Simulation summary

| Compound | Symmetry | Case | observed | Method | Remark | Result |
|---|---|---|---|---|---|---|
| VCr2Mn | F-43m | (110) surface, 8.0 Å film | - | r²SCAN+rVV10 | doubtful: the run may have ended in a false, metastable or unconverged electronic or spin state | work function φ 4.81 eV |
| C7Nb2W5 | P-6m2 | - | - | DFT (PBEsol) | - | C33 903.1 GPa; C44 231.2 GPa; Poisson's ratio (Hill) 0.240 |
| AsGe2N7Y4Zn2 | P1 | intermediate defect pair | - | r²SCAN-L | doubtful: it includes the strain energy of another functional's geometry | pair interaction energy E_int (negative values indicate attraction) 2.657 eV |
| Hf3Zr2Mn | Cmmm | - | - | rev-vdW-DF2 | doubtful: it includes the strain energy of another functional's geometry | enthalpy of formation -0.06 eV/atom |
| Al4AsIn2P5 | P3m1 | Sn-on-In substitution (Sn_In) (site 1 of 2), 12.5% Sn doping | - | DFT (PBEsol) | doubtful: the moment doesn't fit the electron count, so bands are partly filled on this k-mesh | cell spin magnetic moment 0.702 Bohr magnetons; largest atomic spin magnetic moment 0.062 Bohr magnetons |
| F6K2NaRh (110) surface | Fm-3m | 11.8 Å thick film | - | HISS | - | electron affinity 2.28 eV |
| LiMnO4P | Cmcm | - | LiMnO4P (Pnma): ordered moment = 4.29 μB (for Mn) | DD-RSH-CAM | not the ground state | theoretical widest DOS gap near the Fermi level EF 7.237 eV; theoretical energy separation between the highest filled and lowest empty states 7.237 eV; largest atomic spin magnetic moment 4.507 Bohr magnetons |
| GaPSSe3 | P1 | Cl-on-S substitution (Cl_S), on 1 of 6 sublattice sites | - | DFT (PBEsol) | - | cell spin magnetic moment 1 Bohr magnetons; largest atomic spin magnetic moment 0.203 Bohr magnetons |
| NbNi (110) surface | P4/mmm | 5.7 Å thick film | - | DFT-LDA | - | work function φ 4.32 eV |
| In2Se | P63/mmc | (0001) surface, 11.3 Å film | - | r²SCAN-L | doubtful: it includes the strain energy of another functional's geometry | surface energy per unit area 0.13 J/m2 |
| Sr3CaAu2Zn6 | Pm | - | - | DFT-LDA | doubtful: it includes the strain energy of another functional's geometry | ΔE_mix vs. Cm Ca2AuZn3 and Cm Sr2AuZn3 -9.720 meV atom⁻¹ |
| AgCu5 (010) surface | Cmmm | 21.9 Å thick film | - | r2SCAN meta-GGA | doubtful | density of states within about 0.2 eV of the Fermi energy 0.248 states/eV per atom |
| Mg3Cd2Zn3O8 | P3m1 | - | - | HSE06 hybrid DFT | - | theoretical widest DOS gap near the Fermi level EF 2.166 eV; theoretical energy separation between the highest filled and lowest empty states 2.166 eV |
| Al9Ru2Y3 | Immm | neutral Al vacancy (V_Al) (8-fold site), 28-atom simulation cell, with respect to the elemental phases | - | MS1 | doubtful: it includes the strain energy of another functional's geometry | energy of formation 2.24 eV |
| AlRu2W | P4/mmm | - | - | OFR2 | - | density of states within about 0.2 eV of the Fermi energy 0.554 states/eV per atom; average Fermi velocity 4.933 10⁵ m/s |
| Ba3NiO9Ru2 | P-3m1 | neutral Ni antisite on the Ru site (Ni_Ru), supercell of 30 atoms | - | PBEsol0 | not the ground state; doubtful | theoretical widest DOS gap near the Fermi level EF 0.725 eV; theoretical energy separation between the highest filled and lowest empty states 0.000 eV; cell spin magnetic moment 8 Bohr magnetons; largest atomic spin magnetic moment 2.016 Bohr magnetons |
| NiSb2Ti3Zr3 | P31m | neutral Ni antisite on the Sb site (Ni_Sb), supercell of 27 atoms | - | r²SCAN+rVV10 | - | density of states within about 0.4 eV of the Fermi energy 0.995 states/eV per atom |
| GeNb3Si2Ti3 (10-10) surface | P-62m | 11.8 Å thick film | - | SG4 | doubtful: it includes the strain energy of another functional's geometry | surface energy per unit area 2.83 J/m2 |
| AcBiK2Se4 | P2/m | Sr-on-Ac substitution (Sr_Ac), on 1 of 4 sublattice sites | - | r²SCAN+SOC | doubtful: it includes the strain energy of another functional's geometry | ΔE_sub 2.16 eV |
| In2Ga4N5As | P3 | neutral N vacancy (next to 4 Ga), 36-atom cell | - | r2SCAN meta-GGA | doubtful | cell spin magnetic moment 0.481 Bohr magnetons; largest atomic spin magnetic moment 0.020 Bohr magnetons |
| Al2S3 | - | Zn-on-Al substitution (Zn_Al) (6-fold site) in a sheet, on 1 of 8 sublattice sites | - | EV93 | doubtful | electron affinity 6.18 eV |
| AlInSe2 | I4/mcm | - | - | HSE06 hybrid DFT | - | density of states within about 0.2 eV of the Fermi energy 0.054 states/eV per atom |
| CaCd2La | Fm-3m | - | - | DFT (PBEsol) | - | density of states within about 0.4 eV of the Fermi energy 0.700 states/eV per atom |
| Se6Sn2V | C2/m | - | - | rev-vdW-DF2 | - | magnetization M 0.08 Bohr magnetons per atom |